Simulation summary

Compound & Symmetry & Case & Functional & Remark & Volume [Å³/atom] & measured \\
\hline
rhombohedral C (carbon) & R-3m & biaxial ε$_{∥}$ = -3%, (0001) plane & optB88-vdW & - & 8 & unstrained C (Fd-3m): volume = 5.67 Å³/atom (303 K, diffraction) \\
GeSi3 & P3m1 & - & AM05 & - & 21 & - \\
tetragonal GaBAs$_{2}$ & P-4m2 & - & PBEsol & - & 18 & - \\
trigonal HfTi$_{2}$C$_{3}$ & P-3m1 & - & PBEsol & - & 11 & - \\
wurtzite beryllia & P6$_{3}$mc & 10 GPa & PET-OMat-S (machine-learned potential) & - & 7 & BeO (P63mc) at ambient pressure: volume = 6.90 Å³/atom (diffraction) \\
cubic Nb$_{6}$SnSb & Pm-3 & - & PBE & - & 19 & - \\
cubic ordered Nb$_{0.5}$Ta$_{0.5}$Mo & Fm-3m & - & PBEsol & - & 16 & - \\
orthorhombic CsO (caesium peroxide) & Immm & biaxial ε$_{∥}$ = +2.4%, (001) plane & PBEsol & - & 26 & unstrained CsO (Immm): volume = 26.11 Å³/atom (diffraction) \\
hexagonal lanthanum(III) oxide & P-3m1 & biaxial ε$_{∥}$ = +2.4%, (0001) plane & PET-OMat-S (machine-learned potential) & - & 17 & unstrained La2O3 (Ia-3): volume = 18.62 Å³/atom (diffraction) \\
rock-salt calcia & - & +0.8% [111] uniaxial strain & PBEsol & - & 14 & unstrained CaO (Fm-3m): volume = 13.91 Å³/atom (diffraction) \\
half-Heusler hafnium nickel stannide & F-43m & - & vdW-DF-cx & - & 19 & volume = 18.76 Å³/atom (diffraction) \\
L21 TiNi$_{2}$Sn & - & 8 GPa & PET-OMAD-S (machine-learned potential) & - & 13 & TiNi2Sn (Fm-3m) at ambient pressure: volume = 14.11 Å³/atom (diffraction) \\
rhombohedral NaAsCO & R3m & - & vdW-DF-C09 & doubtful: it relaxed to a cell whose proportions differ from the given one's by over 8% & 27 & - \\
tetragonal SrHBr (strontium hydride bromide) & P4/nmm & - & LDA & - & 20 & volume = 21.99 Å³/atom (diffraction) \\
zinc-blende ZnS & F-43m & - & PET-OMat-S (machine-learned potential) & - & 20 & volume = 20.51 Å³/atom (diffraction) \\
rock-salt titanium monocarbide & - & biaxial ε$_{∥}$ = +2.4%, (001) plane & rev-vdW-DF2 & - & 10 & unstrained TiC (Fm-3m): volume = 10.13 Å³/atom (diffraction) \\
CdHgSSe & P3m1 & - & Stillinger-Weber (force field) & - & 26 & - \\
diamond cubic elemental tin & - & - & LDA & - & 33 & volume = 34.19 Å³/atom (diffraction) \\
CaZn2Sb2 & P-3m1 & at 3 GPa & PBEsol & - & 24 & CaZn2Sb2 (P-3m1) at ambient pressure: volume = 25.50 Å³/atom (diffraction) \\
cubic niobium(IV) carbide & - & - & PBEsol & - & 11 & volume = 11.16 Å³/atom (diffraction) \\
rhombohedral ordered Mg$_{0.5}$Zn$_{0.5}$O & R-3m & biaxial ε$_{∥}$ = -0.75%, (11-20) plane & PET-OMAD-S (machine-learned potential) & - & 9 & - \\
Heusler LiRhGa$_{2}$ & - & - & PBEsol & - & 13 & volume = 13.55 Å³/atom (diffraction) \\
cubic Au (gold) & Fm-3m & - & PBEsol & - & 17 & volume = 16.88 Å³/atom (293 K, diffraction) \\
chalcopyrite silver gallium ditelluride & - & - & PBE+D3 & - & 31 & volume = 29.51 Å³/atom (diffraction) \\
trigonal TiAl (titanium monoaluminide) & P-3m1 & (4,4) superlattice & PBEsol & - & 16 & - \\
monoclinic ordered Mg$_{0.25}$Zn$_{0.75}$Se & Cm & - & PBE+D3 & - & 24 & - \\
ω-titanium & - & biaxial ε$_{∥}$ = -1.5%, (0001) plane & PBEsol & - & 16 & unstrained Ti (P63/mmc): volume = 17.66 Å³/atom (diffraction) \\
AlB2-type yttrium diboride & - & - & PBE & - & 12 & volume = 11.98 Å³/atom (diffraction) \\
Na2Te & Fm-3m & at 1.5 GPa & PBEsol & - & 30 & Na2Te (Fm-3m) at ambient pressure: volume = 32.60 Å³/atom (diffraction) \\
orthorhombic In$_{2}$GaN$_{3}$ & Immm & - & WC & - & 12 & - \\
antifluorite dimagnesium germanide & Fm-3m & - & MS2 & - & 21 & - \\
bcc elemental rubidium & - & 3 GPa & PBEsol & - & 55 & Rb (Im-3m) at ambient pressure: volume = 88.70 Å³/atom (90 K, diffraction) \\